tetragonal Mg2ZnBeTe4 [No. 82] by DFT-HSE06 => theoretical band gap 3.1 eV
triclinic CsBa3Mg7Al9N16 [No. 1] by DFT-r2SCAN => theoretical band gap 2.9 eV
perovskite BaZrS3 by r2SCAN+rVV10 => theoretical band gap 1.3 eV; vs measured: band gap 1.81 eV (distorted perovskite, ceramic, 300 K, photoluminescence)
tetragonal Na2Si4O9 [No. 113] by DFT-HSE06 => theoretical band gap 6.3 eV
PbAs4O12 [R-3] by DFT-HSE06 => theoretical band gap 3.6 eV
triclinic Zn15Hf16RuO48 [No. 1] by DFT-HSE06 => theoretical band gap 3.4 eV
monoclinic Sr8Mn7TaSe8O48 [No. 5] by r2SCAN+U => theoretical band gap 0.8 eV
triclinic Ni3Zn18Si19P40 [No. 1] by DFT-r2SCAN => theoretical band gap 0.2 eV